DFT results

Within r²SCAN, TiPtNi2 (space group P4/mmm, no. 123) is found to have a volume of 12.7 Å³ per atom.

Within BEEF-vdW, W5MoN6 (space group P-6m2, no. 187) is found to have a volume of 10.4 Å³ per atom.

Within HSE, cubic Sr2IrNiO6 is found to have a volume of 12.1 Å³ per atom.

Within HSE, V2Al3 (space group C2/m, no. 12) (uniaxial [001] strain of +2%) is found to have a volume of 14.4 Å³ per atom.

In the lab, TaCr2 (P63/mmc) shows a volume of 14.11 Å³/atom (diffraction). Within r²SCAN, TaCr2 (space group I41/amd, no. 141) is found to have a volume of 13.6 Å³ per atom.

K4PtP2S8 (space group P-1, no. 2) was studied in HSE, where its volume equals 27.6 Å³ per atom.

Within LAK, ordered Sr0.25Ca0.75S (space group R-3m, no. 166) is found to have a volume of 24.7 Å³ per atom.

Within r²SCAN, HfV2AlIn3 (space group Fmm2, no. 42) is found to have a volume of 18.3 Å³ per atom.

In the lab, unstrained NiSi2 (Fm-3m) shows a volume of 13.17 Å³/atom (diffraction). Within r²SCAN, CaF2-type nickel disilicide (ε_biax = -1.5% in the (110) plane) is found to have a volume of 12.8 Å³ per atom.

Sn2GeSi9 (space group P3m1, no. 156) (uniaxial [0001] strain of -1.2%) was studied in r²SCAN, where its volume equals 22.3 Å³ per atom.

Within SevenNet-l3i5 (machine-learned potential), Sr2BiSbO6 (space group R-3, no. 148) is found to have a volume of 15.3 Å³ per atom.

Measurements on WB2 (P6/mmm) find a volume of 8.03 Å³/atom (diffraction). AlB2-type tungsten diboride was studied in r²SCAN, where its volume equals 8.7 Å³ per atom.

half-Heusler ZrCoAs was studied in PET-OMat-S (machine-learned potential), where its volume equals 16.6 Å³ per atom.

Al4As3Sb (space group Pmm2) (+1% biaxial strain in the (001) plane) was studied in r²SCAN, where its volume equals 24.7 Å³ per atom.

Within MACE-MPA-0 (machine-learned potential), ordered Si0.25Ge0.75O2 (space group P1, no. 1) is found to have a volume of 16.8 Å³ per atom.

Within optB86b-vdW, CaFeRuGe2 (space group I-4m2, no. 119) is found to have a volume of 17.4 Å³ per atom.

Within vdW-DF-C09, Rb4H2O2BrCl (space group Pm, no. 6) is found to have a volume of 24.2 Å³ per atom.

Within SOGGA11, CrN2 (space group P63/mmc) is found to have a volume of 7.8 Å³ per atom.

Lu10CuAu (space group I4/mmm, no. 139) was studied in r²SCAN+SOC, where its volume equals 26.4 Å³ per atom.

Within HSE, Gd3CsNa2S6 (space group C2/m) is found to have a volume of 26.5 Å³ per atom.

Experiment gives VNi3 (I4/mmm) a volume of 11.31 Å³/atom (diffraction). Within GGA-PBEsol, L12 VNi3 (space group Pm-3m) is found to have a volume of 10.9 Å³ per atom.

Within HSE, SrLaPd2Sb2 (space group P-3m1, no. 164) is found to have a volume of 26.4 Å³ per atom.

When unstrained SiC (6-layer polytype, P63mc) is measured, the volume is 10.36 Å³/atom (diffraction). Within r²SCAN+D4, 6H-silicon carbide (ε_biax = -0.5% in the (10-10) plane) is found to have a volume of 10.2 Å³ per atom.

Within SevenNet-0 (machine-learned potential), CaCuTeF (space group P4/nmm, no. 129) (ε_biax = +0.75% in the (001) plane) is found to have a volume of 19.4 Å³ per atom.